Volume: calculated and measured

KMo3O6(PO4)2 (P21/m): lab: 13.54 Å³/atom (diffraction) | calculated: r2SCAN+U 13.84 Å³/atom
C6H10N4 (P21/c): lab: 7.84 Å³/atom (150 K, diffraction); 8.27 Å³/atom (163 K, diffraction) | calculated: r2SCAN+rVV10 7.49 Å³/atom
NaHg (Cmcm): lab: 25.26 Å³/atom (diffraction) | calculated: PET-OMAD-S (machine-learned potential) 24.56 Å³/atom; PET-OMat-S (machine-learned potential) 26.56 Å³/atom; r²SCAN 25.05 Å³/atom; GGA-PBE 26.62 Å³/atom; GGA-PBEsol 24.65 Å³/atom
Rb2GeO3 (P21/c): lab: 19.72 Å³/atom (diffraction) | calculated: r²SCAN 20.01 Å³/atom